Calculated properties

## tellurium (Te) [#148], 1 GPa
GGA-PBEsol results
cell volume per atom: 31.7 Å³ per atom
experiment: Te (P3221) at ambient pressure: volume 33.77 Å³/atom (diffraction)

## NiTi [P31m], at 2 GPa
GGA-PBEsol results
cell volume per atom: 12.9 Å³ per atom
experiment: NiTi (P21/m) at ambient pressure: volume 13.64 Å³/atom (diffraction)

## Ga1 Ni1 Se2 [#38]
MACE-MPA-0 (machine-learned potential) results
formation enthalpy: -0.37 eV/atom

## Ba1 O6 Sb4 [#123]
DFT-LDA results
DOS within ~0.4 eV of E$_{F}$: 0.140 states/eV per atom

## cubic strontium titanium oxide, applied [001]–[110] shear of +4.5%
HSE06 hybrid DFT results
average electron effective mass: 0.57 m0
experiment: SrTiO3 (Pm-3m): electron mass 1.5 mₑ (a cyclotron mass, at a low temperature, by quantum oscillations, on electron-doped single crystals)

## Cu5 W1 [#189]
PET-OMat-S (machine-learned potential) results
lowest zone-center optical phonon frequency (negative if imaginary): 91.46 cm⁻¹

## Bi1 C2 Pb3 Y8 [#38]
PET-OMat-S (machine-learned potential) results
cell volume per atom: 26.7 Å³ per atom

## Cu12 In1 Sn2 [#87]
PET-OMAD-S (machine-learned potential) results
Voigt–Reuss–Hill shear modulus: 26.95 GPa
VRH-averaged elastic modulus E: 75.19 GPa
elastic constant C$_{11}$: 151.0 GPa
elastic constant C$_{12}$: 87.02 GPa
elastic constant C$_{13}$: 117.6 GPa
elastic constant C$_{33}$: 132.6 GPa

## As1 Ca1 F1 [#63]
SevenNet-l3i5 (machine-learned potential) results
remark: doubtful: it relaxed to a cell whose proportions differ from the given one's by over 8%
lowest zone-center optical phonon frequency (negative if imaginary): 60.85 cm⁻¹

## Mn3AgAl4 [Pmmm]
DFT-LDA results
DOS within ~0.2 eV of E$_{F}$: 0.909 states/eV per atom
degree of spin polarisation around E$_{F}$: -56.43 %
highest spin moment of any atom: 1.557 μB

## Hf4 Se3 Te1 [#5], (010)-plane biaxial strain: +0.8%
GGA-PBEsol results
strain energy E$_{s}$: 1.745 meV per atom
mean in-plane stress (negative in compression): 1.856 GPa

## Al1 Pt7 [#225]
GGA-PBEsol results
compression modulus: 270 GPa

## S2 Se4 V2 W1 [#156]
GGA-PBEsol results
magnetization M: 0.18 μB per atom

## Al3 As4 In3 P2 [#8], 1 GPa
r2SCAN meta-GGA results
computed E$_{g}$^dir: 1.456 eV

## Ca1 O8 Se2 Tl2 [#166]
r²SCAN+rVV10 results
computed electronic band gap: 4.12 eV

## Ba1 Cd6 Zn1 [#123], (110)-plane biaxial strain: -1%
PET-MAD-S 1.6 (machine-learned potential) results
cell volume per atom: 25.4 Å³ per atom

## Cd1 Cu2 S2 Se2 Si1 [#42]
GGA-PBEsol results
average electron effective mass: 0.13 m0

## Cd1 Fe1 Sn5 [#40]
DFT-LDA results
remark: doubtful: it includes the strain energy of another functional's geometry
formation enthalpy: 0.06 eV/atom

## Ni1 O6 S1 Sr1 [#149], (0001)-plane biaxial strain: +0.5%
r2SCAN meta-GGA results
hole effective mass m$_{h}$* harmonically averaged over directions: 2.584 m0
strain energy E$_{s}$: 0.473 meV per atom
mean in-plane stress (negative in compression): 1.657 GPa

## Co1 Ni2 Si4 V2 [#156]
PET-OMat-S (machine-learned potential) results
lowest zone-center optical phonon frequency (negative if imaginary): 106.2 cm⁻¹

## Ag1 Al2 Cu2 Ir3 [#47]
GGA-PBEsol results
cell volume per atom: 13.4 Å³ per atom

## As3 Ga7 N3 Sb1 [#44]
PET-OMAD-S (machine-learned potential) results
Voigt–Reuss–Hill shear modulus: 38.74 GPa
VRH-averaged elastic modulus E: 102.0 GPa
VRH Poisson's ratio: 0.316
longitudinal sound velocity v$_{l}$ (polycrystalline): 4.964 km/s
aggregate shear-wave velocity V$_{S}$: 2.573 km/s
Debye temperature from elastic wave velocities: 328.6 K

## Zn5SeTe4 [I-4m2]
Stillinger-Weber (force field) results
compression modulus: 59 GPa

## Mo1 Nb2 Se8 W1 [#25]
rev-vdW-DF2 results
cell volume per atom: 21.2 Å³ per atom